Simulation summary

DFT-r2SCAN predicts that Ba<sub>2</sub>PtO<sub>3</sub> [Immm] has a volume of 17.6 Å³/atom. DFT-r2SCAN gives LaAg<sub>3</sub>Au [P2<sub>1</sub>/m] a volume of 21.5 Å³/atom. r2SCAN+rVV10 predicts that PtSbS [P2<sub>1</sub>3] has a volume of 20.0 Å³/atom. DFT-r2SCAN predicts that Fe<sub>4</sub>Co [I4/mmm] has a volume of 11.5 Å³/atom. r2SCAN+U gives Sc<sub>2</sub>In<sub>4</sub>O<sub>9</sub> [P-3c1] a volume of 12.4 Å³/atom. r2SCANh predicts that Ba<sub>16</sub>Cu<sub>15</sub>InO<sub>24</sub> [Cm] (NM calculation) has a volume of 21.3 Å³/atom. DFT-r2SCAN gives Hf<sub>36</sub>ZnSi<sub>17</sub>C<sub>18</sub> [P-6m2] a volume of 15.5 Å³/atom. HSE06+D3 predicts that ordered Mg<sub>0.5</sub>Cd<sub>0.5</sub>SnP<sub>2</sub> [I-4] has a volume of 24.2 Å³/atom. DFT-r2SCAN gives Mn<sub>13</sub>Fe<sub>3</sub> [Amm2] a volume of 13.5 Å³/atom. r2SCAN+U+rVV10 predicts that VO2(M1) [P21/c] has a volume of 9.8 Å³/atom. In experiments on it, the volume is 9.84 Å³/atom (diffraction). DFT-r2SCAN predicts that NbGa2 [I41/amd] has a volume of 16.1 Å³/atom. DFT-r2SCAN gives B3 zinc oxide a volume of 11.8 Å³/atom. In experiments on ZnO (P63mc), the volume is 11.90 Å³/atom (293 K, diffraction). r2SCAN+rVV10 predicts that Ca<sub>8</sub>Ga<sub>2</sub>Al [C2/m] has a volume of 30.9 Å³/atom. DFT-HSE06 predicts that KNaGeO3 [Pna21] has a volume of 14.8 Å³/atom. r2SCAN+rVV10 gives ScO<sub>2</sub> (scandium dioxide) [C2/m] a volume of 10.4 Å³/atom. r2SCAN+U gives Ba<sub>4</sub>Mo<sub>3</sub>O<sub>10</sub> [I4/mmm] a volume of 14.6 Å³/atom. DFT-r2SCAN gives Y<sub>3</sub>Pd<sub>2</sub>Ge<sub>3</sub> [Cmcm] a volume of 20.4 Å³/atom. DFT-r2SCAN predicts that PuMoC<sub>2</sub> [Pnma] has a volume of 13.0 Å³/atom. DFT-r2SCAN gives LiEuCu<sub>2</sub>P<sub>2</sub> [P-3m1] a volume of 15.6 Å³/atom. r2SCANh gives SrMg7Zn4O12 [P3m1] a volume of 10.0 Å³/atom. r2SCAN+rVV10 predicts that LiEu<sub>2</sub>Al [P4/mmm] has a volume of 29.1 Å³/atom. DFT-r2SCAN gives TmPd6Bi [Fm-3m, #225] a volume of 16.9 Å³/atom. r2SCAN0 predicts that HfSnF<sub>6</sub> [Fm-3m] has a volume of 21.2 Å³/atom. DFT-r2SCAN predicts that nickel orthosilicate olivine has a volume of 10.1 Å³/atom. When Ni2SiO4 (Pnma) is measured, the volume is 10.11 Å³/atom (diffraction). DFT-r2SCAN predicts that LaPd2O4 [I41/a] (no spin) has a volume of 13.0 Å³/atom. HSE06+D3 predicts that PdBr<sub>2</sub>F [Immm] has a volume of 21.2 Å³/atom. r2SCAN+rVV10 gives ZnSn(BO<sub>3</sub>)<sub>2</sub> [R-3] a volume of 9.6 Å³/atom. DFT-r2SCAN gives Ba4Nb2O9 [P63/m] a volume of 17.7 Å³/atom. DFT-HSE06 gives Sr<sub>7</sub>Ti<sub>6</sub>Ir<sub>2</sub>VO<sub>24</sub> [P1] a volume of 11.8 Å³/atom. DFT-r2SCAN predicts that HfTaAlC [P6<sub>3</sub>mc] has a volume of 15.3 Å³/atom. r2SCAN+rVV10 predicts that LiNbO3-type zinc metastannate has a volume of 11.2 Å³/atom. DFT-r2SCAN predicts that Pb15Zr16VO48 [P1] has a volume of 14.6 Å³/atom.